Simulation summary

Compound  Symmetry  System  Theory  Result  observed
orthorhombic Ni2Pt  Immm, No. 71  [100] axis strained uniaxially by -2%  MEAM (force field)  E(ε) − E(0) 4.044 meV/atom; σ (uniaxial, tension positive) -5.466 GPa  -
rhombohedral GaIn4Sb5  R3m, No. 160  [11-20] axis strained uniaxially by -1%  DFT-PBE  lattice parameter a 4.637 Å; cell length c 56.88 Å; ρ_calc 5.389 g/cm^3; average distance from each atom to its closest neighbor 2.811 Å; shortest Ga–neighbor distance in the first coordination shell 2.702 Å; longest Ga–X distance (X = first-shell neighbor) 2.794 Å  -
rhombohedral TlYO3  R32, No. 155  -  DFT-PBEsol  harmonic mean of the directional hole effective masses 2.121 m_e  -
wurtzite AlN  -  (10-10) in-plane biaxial strain of +1%  revPBE+D3(BJ)  volume 10.3 Å3/atom  unstrained AlN (P63mc): volume = 10.43 Å³/atom (diffraction)